{"compound": "BaZrAs₂O₈", "space_group": "P-3", "method": "HSE", "density [g/cm3]": 4.332, "average distance from each atom to its closest neighbor [Å]": 1.814, "a [Å]": 5.409, "lattice parameter c [Å]": 7.661, "average nearest-neighbor distance at the 6-coordinate Zr site [Å]": 2.066}
{"compound": "RbCsAuBi", "space_group": "Ama2", "method": "r²SCAN", "density [g/cm3]": 6.115, "average distance from each atom to its closest neighbor [Å]": 3.183, "a [Å]": 7.340, "cell length b [Å]": 7.969, "lattice parameter c [Å]": 11.59, "average nearest-neighbor distance at the 15-coordinate Cs site [Å]": 4.217}
{"compound": "Pd₆Ge₂Si", "space_group": "P-62m", "method": "GGA-PBEsol", "density [g/cm3]": 10.39, "average distance from each atom to its closest neighbor [Å]": 2.487, "a [Å]": 6.587, "lattice parameter c [Å]": 3.451, "average distance from the Pd site to the atoms in its nearest-neighbour shell [Å]": 2.771}
{"compound": "Mg₃Hg₂ZnSe₆", "space_group": "P3m1", "method": "r²SCAN", "density [g/cm3]": 5.241, "average distance from each atom to its closest neighbor [Å]": 2.571, "a [Å]": 4.227, "lattice parameter c [Å]": 20.75, "average nearest-neighbor distance at the 4-coordinate Se site [Å]": 2.592}
{"compound": "MgGaTlSe₂Te₂", "space_group": "C2", "method": "r²SCAN", "density [g/cm3]": 5.438, "average distance from each atom to its closest neighbor [Å]": 2.559, "a [Å]": 8.415, "cell length b [Å]": 12.01, "lattice parameter c [Å]": 5.939, "β (conventional cell) [degrees]": 133.6}
{"compound": "CaCdC₄N₄S₄", "space_group": "C2", "method": "HSE", "density [g/cm3]": 2.139, "average distance from each atom to its closest neighbor [Å]": 1.476, "a [Å]": 14.75, "cell length b [Å]": 5.592, "lattice parameter c [Å]": 7.288, "average nearest-neighbor distance at the 8-coordinate Cd site [Å]": 2.720}
{"compound": "B33 HfNi", "space_group": "Cmcm", "method": "r²SCAN", "density [g/cm3]": 12.32, "average distance from each atom to its closest neighbor [Å]": 2.623, "a [Å]": 3.220, "cell length b [Å]": 9.829, "lattice parameter c [Å]": 4.040, "average nearest-neighbor distance at the 9-coordinate Ni site [Å]": 2.660, "lab value": "a = 3.22, b = 9.82, c = 4.12 Å (cell quoted from ICSD entry 638689, on the paper's own axes)"}
{"compound": "YAgCuSi2", "space_group": "I-4m2", "method": "r²SCAN", "density [g/cm3]": 6.177, "average distance from each atom to its closest neighbor [Å]": 2.535, "a [Å]": 4.054, "lattice parameter c [Å]": 10.35, "average nearest-neighbor distance at the 4-coordinate Ag site [Å]": 2.482}
{"compound": "Al5NP3Sb", "space_group": "Cm", "method": "r²SCAN", "density [g/cm3]": 3.110, "average distance from each atom to its closest neighbor [Å]": 2.218, "a [Å]": 19.92, "cell length b [Å]": 3.792, "lattice parameter c [Å]": 5.331, "β (conventional cell) [degrees]": 105.4}
{"compound": "NbNiGe", "space_group": "P6₃mc", "method": "r²SCAN", "density [g/cm3]": 8.586, "average distance from each atom to its closest neighbor [Å]": 2.470, "a [Å]": 4.092, "lattice parameter c [Å]": 5.982, "average nearest-neighbor distance at the 14-coordinate Nb site [Å]": 2.836}
{"compound": "ordered ZnS₀.₁₂₅Se₀.₈₇₅", "space_group": "P3m1", "method": "r²SCAN", "density [g/cm3]": 5.144, "average distance from each atom to its closest neighbor [Å]": 2.429, "a [Å]": 3.976, "lattice parameter c [Å]": 26.12, "average nearest-neighbor distance at the 4-coordinate Zn site [Å]": 2.440}
{"compound": "NaLi2InP2", "space_group": "P-3m1", "method": "r²SCAN", "density [g/cm3]": 3.280, "average distance from each atom to its closest neighbor [Å]": 2.605, "a [Å]": 4.172, "lattice parameter c [Å]": 7.176, "average nearest-neighbor distance at the 6-coordinate In site [Å]": 2.858}
{"compound": "Rb3TaTe2Po2", "space_group": "Fmm2", "method": "r²SCAN", "density [g/cm3]": 5.091, "average distance from each atom to its closest neighbor [Å]": 3.021, "a [Å]": 11.67, "cell length b [Å]": 13.63, "lattice parameter c [Å]": 9.107, "mean shortest distance from Te to any other atom [Å]": 2.606}
{"compound": "Mg₄As₂O", "space_group": "I4/mmm", "method": "HSE", "density [g/cm3]": 3.792, "average distance from each atom to its closest neighbor [Å]": 2.292, "a [Å]": 4.092, "lattice parameter c [Å]": 13.76, "average nearest-neighbor distance at the 9-coordinate As site [Å]": 2.840}
{"compound": "YLuZnIn", "space_group": "I-4m2", "method": "GGA-PBEsol", "density [g/cm3]": 8.018, "average distance from each atom to its closest neighbor [Å]": 3.103, "average nearest-neighbor distance around Y (CN = 8) [Å]": 3.103, "average nearest-neighbor distance around Lu (CN = 8) [Å]": 3.103}
{"compound": "Li₃Te", "space_group": "Pm-3m", "method": "GGA-PBEsol", "density [g/cm3]": 3.476, "average distance from each atom to its closest neighbor [Å]": 2.927, "a [Å]": 4.139, "average nearest-neighbor distance at the 12-coordinate Li site [Å]": 2.927}
{"compound": "WRuPtNi", "space_group": "I-4m2", "method": "r²SCAN", "density [g/cm3]": 16.27, "average distance from each atom to its closest neighbor [Å]": 2.672, "a [Å]": 3.853, "lattice parameter c [Å]": 7.404, "average nearest-neighbor distance at the 12-coordinate Ru site [Å]": 2.689}
{"compound": "B2 RuAl", "space_group": "Pm-3m", "system": "-1% biaxial strain in the (110) plane", "method": "r²SCAN", "density [g/cm3]": 8.125, "average distance from each atom to its closest neighbor [Å]": 2.556, "shortest Al–neighbor distance in the first coordination shell [Å]": 2.556, "distance from aluminum to the furthest atom in its first coordination sphere [Å]": 2.586, "out-of-plane strain normal to (110) [%]": 0.718, "lab value": "unstrained RuAl (B2, Pm-3m): density = 7.95 g/cm³"}
{"compound": "KLi₂P", "space_group": "Pmmn", "method": "GGA-PBEsol", "density [g/cm3]": 1.643, "average distance from each atom to its closest neighbor [Å]": 2.711, "a [Å]": 4.300, "cell length b [Å]": 6.434, "lattice parameter c [Å]": 6.133, "average nearest-neighbor distance at the 6-coordinate P site [Å]": 2.519}
{"compound": "CsK₂As", "space_group": "Fm-3m", "method": "r²SCAN", "density [g/cm3]": 3.351, "average distance from each atom to its closest neighbor [Å]": 3.584, "a [Å]": 8.277, "average nearest-neighbor distance at the 8-coordinate As site [Å]": 3.584}
{"compound": "Gd₂B", "space_group": "R-3m", "method": "GGA-PBEsol", "density [g/cm3]": 7.306, "average distance from each atom to its closest neighbor [Å]": 2.586, "a [Å]": 3.797, "lattice parameter c [Å]": 17.77, "average nearest-neighbor distance at the 3-coordinate Gd site [Å]": 2.586}
{"compound": "Ti₅Ga", "space_group": "Cmmm", "method": "GGA-PBEsol", "density [g/cm3]": 5.333, "average distance from each atom to its closest neighbor [Å]": 2.810, "a [Å]": 3.983, "cell length b [Å]": 12.19, "lattice parameter c [Å]": 3.966, "average distance from the Ti site to the atoms in its nearest-neighbour shell [Å]": 2.936}
{"compound": "Cd₂GeSiP₄", "space_group": "I-4", "method": "r²SCAN", "density [g/cm3]": 4.271, "average distance from each atom to its closest neighbor [Å]": 2.344, "a [Å]": 5.728, "lattice parameter c [Å]": 10.65, "average nearest-neighbor distance at the 4-coordinate P site [Å]": 2.431}
{"compound": "LaAuSi2", "space_group": "R-3m", "method": "r²SCAN", "density [g/cm3]": 7.862, "average distance from each atom to its closest neighbor [Å]": 2.683, "a [Å]": 4.168, "lattice parameter c [Å]": 16.51, "average nearest-neighbor distance at the 6-coordinate Au site [Å]": 2.559}
{"compound": "Sn₁₃C", "space_group": "I-4m2", "method": "r²SCAN", "density [g/cm3]": 5.729, "average distance from each atom to its closest neighbor [Å]": 2.732, "a [Å]": 4.486, "lattice parameter c [Å]": 44.80, "average nearest-neighbor distance at the 4-coordinate Sn site [Å]": 2.786}
{"compound": "rock-salt BaO", "space_group": "Fm-3m", "system": "-1% biaxial strain in the (001) plane", "method": "r²SCAN", "density [g/cm3]": 6.058, "average distance from each atom to its closest neighbor [Å]": 2.743, "shortest O–neighbor distance in the first coordination shell [Å]": 2.743, "distance from oxygen to the furthest atom in its first coordination sphere [Å]": 2.792, "out-of-plane strain normal to (001) [%]": 0.746, "lab value": "unstrained BaO (halite, Fm-3m): density = 6.09 g/cm³ (calculated from molar volume)"}
{"compound": "L10 ZnPt", "space_group": "P4/mmm", "method": "GGA-PBEsol", "density [g/cm3]": 15.50, "average distance from each atom to its closest neighbor [Å]": 2.652, "a [Å]": 2.833, "lattice parameter c [Å]": 3.477, "average nearest-neighbor distance at the 12-coordinate Zn site [Å]": 2.713, "lab value": "a = 2.864, c = 3.51 Å (diffraction)"}
{"compound": "YInGaAlN4", "space_group": "Pm", "method": "HSE", "density [g/cm3]": 5.500, "average distance from each atom to its closest neighbor [Å]": 1.985, "a [Å]": 4.535, "cell length b [Å]": 3.373, "lattice parameter c [Å]": 7.035, "β (conventional cell) [degrees]": 90.09}
{"compound": "Y₂Au₂Sn", "space_group": "Immm", "method": "r²SCAN", "density [g/cm3]": 9.687, "average distance from each atom to its closest neighbor [Å]": 2.898, "a [Å]": 4.283, "cell length b [Å]": 6.439, "lattice parameter c [Å]": 8.585, "average nearest-neighbor distance at the 10-coordinate Au site [Å]": 3.074}
{"compound": "MnGaSn", "space_group": "I4mm", "method": "GGA-PBEsol", "remark": "not the ground state", "density [g/cm3]": 8.450, "average distance from each atom to its closest neighbor [Å]": 2.609, "a [Å]": 3.285, "lattice parameter c [Å]": 8.865, "average nearest-neighbor distance at the 14-coordinate Ga site [Å]": 2.933}
{"compound": "ordered In₀.₆Al₀.₄N", "space_group": "Imm2", "method": "r²SCAN", "density [g/cm3]": 5.852, "average distance from each atom to its closest neighbor [Å]": 1.974, "a [Å]": 3.329, "cell length b [Å]": 16.75, "lattice parameter c [Å]": 4.768, "average nearest-neighbor distance around In (CN = 4) [Å]": 2.153}
{"compound": "NbPtSi", "space_group": "P4/nmm", "method": "r²SCAN", "density [g/cm3]": 11.27, "average distance from each atom to its closest neighbor [Å]": 2.514, "a [Å]": 3.752, "lattice parameter c [Å]": 6.615, "average nearest-neighbor distance at the 12-coordinate Pt site [Å]": 2.737}